We ran rSCAN on VPt (Pm-3m) and found that its magnetic moment is 1.34 μ_B/atom.
We ran DFT (PBEsol) on BaSrMn2Sn2Sb2 (Amm2) and found that its magnetic moment is 0.70 μ_B/atom.
When MnFe2Ga3 (Cmmm) is calculated with r2SCAN+rVV10, the magnetic moment is 0.00 μ_B/atom.
We ran DFT (PBEsol) on Mn2Co4In5Ga (I4/mmm) and found that its magnetic moment is 0.44 μ_B/atom.
When Mn2CoSn (F-43m) (+2% biaxial strain in the (111) plane, other dimensions held) is calculated with WC (remark: doubtful: the run may have ended in a false, metastable or unconverged electronic or spin state), the magnetic moment is 2.00 μ_B/atom. In experiments on unstrained Mn2CoSn (F-43m), the saturation moment per atom is 0.745 μB (polycrystal, 5 K, SQUID).
When Cu3Au-type MnNi3 (+0.8% biaxial strain in the (001) plane) is calculated with DFT-LDA, the magnetic moment is 1.08 μ_B/atom. In experiments on unstrained MnNi3 (Cu3Au(L1_2) type, ordered, Pm-3m), the saturation moment per atom is 1.1 μB (extrapolated to 0 K, highest reported value).
When CoAlGe (P4/nmm) (-1% biaxial strain in the (110) plane) is calculated with OFR2, the magnetic moment is 0.16 μ_B/atom.
We ran HSE06 hybrid DFT on Mn2FeGe3 (Cmmm) and found that its magnetic moment is 1.63 μ_B/atom.